First-principles data

1. La3ScGe3 in P-6m2, hexagonal, (11-20) facet, film thickness 11.7 Å: DFT-PBE electronic density of states near the Fermi level (within about 0.2 eV) 0.650 states/eV per atom
2. barium antimonate (BaSb2O6) in P-31m, trigonal: DFT-PBE cell volume per atom 16.3 Å3/atom [measured: volume 15.59 Å³/atom (294 K, diffraction)]
3. TiBrCl in P4/nmm, (101) surface, 10.8 Å film: DFT (LDA) ionization potential (IP) 4.32 eV
4. stannous oxide (SnO), indium dopant on a tin site (In_Sn) in a sheet, 25% In substitution: DFT-r2SCAN (remark: doubtful: the average over energy may be far from the value at the Fermi level itself, and can even change the other way) electronic density of states near the Fermi level (within about 0.4 eV) 0.354 states/eV per atom
5. Pb3CdSe4 in R-3m, rhombohedral, bismuth dopant on a lead site (Bi_Pb) (site 1 of 2), 1-in-12 replacement: DFT-PBEsol lattice parameter a 4.238 Å, cell parameter along the c axis 41.29 Å, average distance from the dopant site to its 6 nearest neighbors 2.972 Å, per-atom volume change ΔV/V_0 -0.039 %
6. SnSi5 in Imm2: PW91 (remark: doubtful: it includes the strain energy of another functional's geometry) formation energy per atom 0.08 eV/atom
7. HfSiC2 in P3m1, trigonal: DFT-PBEsol lattice parameter a 3.296 Å, cell parameter along the c axis 16.50 Å
8. gamma-InSe in R3m: PET-OMAD-S+D3(BJ) (machine-learned potential) cell volume per atom 27.3 Å3/atom